Compound & Space group & Case & Method & Remark & Result & experiment \\
\hline
2H-TaS$_{2}$ & P6$_{3}$/mmc, hexagonal & ultrathin sheet, 3L & r2SCAN+D3(BJ) & - & cleavage energy 0.47 J m-2 & - \\
PdTa$_{2}$S$_{6}$ & C2/m, monoclinic & - & DFT-LDA & doubtful: it includes the strain energy of another functional's geometry & ΔE$_{f}$ -1.10 eV per atom & - \\
Lu2S3 & R-3c & (0001) surface, 12.0 Å film & LDA (VWN) & doubtful: it includes the strain energy of another functional's geometry & γ$_{surf}$ 0.36 J m-2 & - \\
ZnSn2O5 & Cmcm & (001) surface, 10.3 Å film & GGA-PBE & - & electron affinity 5.82 eV & - \\
Ga$_{5}$InAs$_{6}$ & Cm, monoclinic & Fe incorporated on the Ga sublattice (site 4 of 5), x_Fe = 20% & GGA-PBE & doubtful: the moment doesn't fit the electron count, so bands are partly filled on this k-mesh & computed HOMO-LUMO energy gap ΔE$_{HL}$ 0.000 eV & - \\
γ-GaSe & R3m & sheet, 3 layers & DFT-LDA & - & computed minimum vertical band gap 1.090 eV & GaSe (R3m): band gap = 3.0 eV (film, doped, 2 layers, 77 K, Scanning tunnelling spectroscopy) \\
ordered In$_{0.6}$Ga$_{0.4}$As$_{0.6}$Sb$_{0.4}$ & Cm, monoclinic & neutral Sb vacancy (next to 4 In), 30 atoms per supercell & DFT-LDA & doubtful & net magnetic moment of the simulation cell (spin only) 0.000 Bohr magnetons; highest spin magnetic moment among all atomic sites 0.000 Bohr magnetons & - \\
PdRuGe$_{2}$(0 1 0) surface & Pmn2$_{1}$, orthorhombic & 5.8 Å thick & PW91 & doubtful: it includes the strain energy of another functional's geometry & γ$_{surf}$ 1.78 J m-2 & - \\
InPS$_{4}$ & I$\bar{4}$, tetragonal & Si incorporated on the P sublattice, 1 in every 5 substituted & DFT-LDA & - & lattice parameter along the a axis 5.457 Å; c-axis length 9.088 Å; ⟨d⟩ from the doped site to its 4 NNs 2.113 Å; volume change per atom -0.154 % & - \\
CuAgF$_{4}$ & P2$_{1}$/c, monoclinic & ultrathin sheet, 1-layer & PET-MAD-S 1.6+D3(BJ) (machine-learned potential) & - & ΔE$_{f}$ -1.37 eV per atom & - \\
ordered Ge$_{0.5}$Si$_{0.5}$O$_{2}$(0 1 0) surface & P2$_{1}$/c, monoclinic & 8.7 Å thick & rigid-ion Morse (force field) & - & γ$_{surf}$ 1.89 J m-2 & - \\
Rb3Bi & P63/mmc & - & revPBE+D3(BJ) & doubtful & mean density of states in a window of roughly ±0.2 eV centred on E$_{F}$ 0.073 states/eV per atom & - \\